1. MgBeSi₂As₄ (space group #82), (001) in-plane biaxial strain of -2%: MN15 theoretical direct band gap 3.005 eV, strain energy 6.175 meV atom⁻¹, ⟨σ∥⟩ (tension positive) -2.309 GPa
2. MgAgScSe3 (space group Cm): r²SCAN calculated density 4.207 g/cm³, mean NN distance 2.565 Å, unit-cell edge length a 13.99 Å, length of lattice vector b 4.300 Å, lattice parameter c 6.007 Å, conventional-cell β 115.2 degrees
3. dicalcium stannate (Ca₂SnO₄) (space group #139): PET-OMat-S (machine-learned potential) V/N 14 Å^3/atom [experiment: Ca2SnO4 (Pbam): volume 13.02 Å³/atom (diffraction)]
4. TaNbSe (space group #99), using the TaNbS cell parameters: rVV10 N(E) within ~0.2 eV of EF 0.547 states/eV per atom
5. C8H6S2 (space group P21/c), +1.2% shear strain between [001] and [010]: HSE06+D3(BJ) theoretical band gap Eg 3.4 eV
6. WPd2NiGe2 (space group P-4m2), at 6 GPa: WC N(E) within ~0.2 eV of EF 1.000 states/eV per atom
7. C₁₀H₄Cl₂N₂S (space group #2), at a pressure of 1.5 GPa: HSE06+D3 theoretical band gap Eg 2.2 eV
8. Al5PtPd2 (space group I4/mmm): HSE N(E) within ~0.2 eV of EF 0.166 states/eV per atom, Voigt–Reuss–Hill shear modulus 54.29 GPa, E_VRH 145.1 GPa, elastic stiffness coefficient c11 221.5 GPa, elastic stiffness coefficient c12 114.8 GPa, elastic stiffness coefficient c13 129.3 GPa